Computed values

In experiments on GdAlO3 (Pnma), the optical gap is 7.08 eV (host exciton energy). Calculations on orthorhombic GdAlO3 with LDA yield a calculated direct gap E_g^dir of 3.44 eV.
With PBEsol, we obtain for Ru3Sn7 in Im-3m a formation energy per atom of -0.23 eV per atom.
Calculations on Co2Al5 in P63/mmc, #194 with optB88-vdW yield a Co spin moment of 0.00 Bohr magnetons.
Calculations on B1 MgS (at the r²SCAN equilibrium geometry) with G0W0@r2SCAN yield a calculated E_gap of 4.76 eV.
Experiment gives RuAs2 (Pnnm) a volume of 16.61 Å³/atom (diffraction). Calculations on marcasite-type RuAs2 in Pnnm with PBEsol yield a volume of 16.6 Å³/atom.
As measured, NiWO4 (P2/c) has a = 4.6, b = 5.666, c = 4.912 Å (powder X-ray diffraction, on the paper's own axes). Calculations on NiWO4 in P2/c with PBE yield a lattice parameter a of 4.616 Å, a b lattice parameter of 5.713 Å, a cell length c of 4.955 Å and a lattice parameter β of 90.06 °.
Calculations on tetragonal CsAuI3 perovskite in I4/mmm, #139 with PBE+D3 yield a formation energy per atom of -0.70 eV per atom.
Experiment gives Ba2GaSe4 (P21/c) a band gap of 1.63 eV (UV/vis/NIR diffuse reflectance). With r2SCAN0, we obtain for Ba2GaSe4 in P21/c, #14 a calculated E_gap of 2.89 eV.
Calculations on BaCuB2O5 in C2, #5 with PBE0 (remark: of the electrons alone, at long wavelengths) yield a refractive index n of 1.70 and an optical anisotropy Δn of 0.176.
Experiment gives Ba3Zr2S7 (P42/mnm) a = 7.056, c = 25.371 Å (153 K, diffraction). Calculations on Ruddlesden-Popper Ba3Zr2S7 in P42/mnm, #136 with RPBE yield a lattice parameter a of 7.221 Å and a cell length c of 25.714 Å.
In experiments on NbO2 (I41/a), a = 13.71, c = 5.985 Å (tetragonal, superstructure cell of rutile type). Calculations on α-NbO2 with RPBE yield a lattice parameter a of 13.896 Å and a cell length c of 6.076 Å.
Experimentally, ZrW2O8 (P213) has an optical gap of 4.0 eV (at an unstated temperature). With r2SCAN0, we obtain for cubic ZrW2O8 in P213, #198 (at the r²SCAN equilibrium geometry) a calculated direct gap E_g^dir of 6.36 eV.
Calculations on PdSe in P42/mbc, #135 with r2SCAN+rVV10 yield a formation energy per atom of -0.38 eV per atom.
Measurements on SrIn2O4 (Pnma) find a band gap of 3.6 eV (tunnel structure). With DD-RSH-CAM with spin-orbit coupling, we obtain for SrIn2O4 in Pnma, #62 (at the r²SCAN equilibrium geometry) a calculated E_gap of 4.56 eV.
Measurements on ZnTe (F-43m) find a shear modulus of 23.5 GPa, a Young's modulus of 61.3 GPa (bulk sample, nanoindentation), a Poisson's ratio of 0.3, a C11 of 71.3 GPa (300 K) and a C12 of 40.7 GPa (300 K). Calculations on ZnTe in F-43m with vdW-DF3-opt2 yield an isotropic shear modulus of 22.5 GPa, a polycrystalline elastic modulus E of 58.1 GPa, a Poisson coefficient ν in the isotropic approximation of 0.292, an elastic stiffness c11 of 65.8 GPa, an elastic stiffness c12 of 37.0 GPa and an elastic stiffness c13 of 37.0 GPa.
In the lab, Ca2Fe2O5 (Pnma) shows an ordered moment of 4.5 μB (for Fe, 4.2 K). With B3LYP, we obtain for Ca2Fe2O5 in Pnma a Fe spin moment of 3.88 Bohr magnetons.
When ThS (Fm-3m) is measured, a = 5.68 Å (rock-salt). Calculations on ThS in Fm-3m, #225 with vdW-DF-cx yield a lattice parameter a of 5.672 Å.
With r2SCAN, corrected for spin-orbit coupling, we obtain for Tl4Ta2S11 in P-1, #2 a formation energy per atom of -0.64 eV per atom.
When Ta2AlC (P63/mmc) is measured, a = 3.079, c = 13.854 Å (polycrystal, experiment). Calculations on 211 MAX phase Ta2AlC with vdW-DF-cx yield a lattice parameter a of 3.073 Å and a cell length c of 13.885 Å.
Calculations on calcite-type FeBO3 in R-3c with PBE (remark: without LO-TO splitting) yield a highest phonon wavenumber at q = 0 (without LO–TO splitting) of 1163 cm-1.
As measured, GdRu2 (P63/mmc) has a saturation moment per atom of 2.12 μB (C14). With LAK, we obtain for GdRu2 in P63/mmc a magnetic moment of 1.84 μB per atom.
Experimentally, Mg (P63/mmc) has a bulk modulus of 34 GPa (polycrystal, 293 K). Calculations on hcp Mg with vdW-DF2 yield a B_0 of 32 GPa.
Experimentally, CuI (F-43m) has a formation enthalpy of -67.8 kJ/mol (marshite, 298 K). Calculations on γ-CuI in F-43m, #216 with LDA yield a formation energy per atom of -0.11 eV per atom.
Measurements on Mg2Ge (Fm-3m) find a bulk modulus of 54.6 GPa (single crystal, from measured single-crystal elastic constants). Calculations on antifluorite Mg2Ge with PBEsol yield a B_0 of 53 GPa.
In experiments on BiOCl (P4/nmm), the volume is 18.49 Å³/atom (293 K, diffraction). With PBE, we obtain for tetragonal BiOCl in P4/nmm, #129 a volume of 20.8 Å³/atom.
Experiment gives CdCO3 (R-3c) a volume of 11.39 Å³/atom (diffraction). Calculations on otavite (CdCO3) in R-3c, #167 with r2SCAN+D4 yield a volume of 11.4 Å³/atom.
When MnTe2 (Pa-3) is measured, the ordered moment is 5 μB (cubic, for Mn, 4.2 K). With optB86b-vdW, we obtain for pyrite-type MnTe2 in Pa-3 a Mn spin moment of 2.94 Bohr magnetons.
Calculations on Rb4Ge(P2Se6)2 in Pca21 with r2SCAN yield a formation energy per atom of -0.67 eV per atom.
With revTPSS, we obtain for Cd12Ge17B8O58 in P-4, #81 a calculated direct gap E_g^dir of 2.24 eV.
In experiments on Li2B4O7 (I41cd), a = 9.47, c = 10.26 Å (diffraction). With BLYP, we obtain for Li2B4O7 in I41cd, #110 a lattice parameter a of 9.614 Å and a cell length c of 11.169 Å.
With RPBE, we obtain for NaMnF3 in Pnma (remark: in its own antiferromagnetic order) a magnetic moment of 0.00 μB per atom.
With r2SCAN+D3, we obtain for NaTl-type LiIn a speed of sound for longitudinal waves of 3.71 km s⁻¹, a shear sound velocity of 2.05 km s⁻¹ and a Debye temperature of 241 K.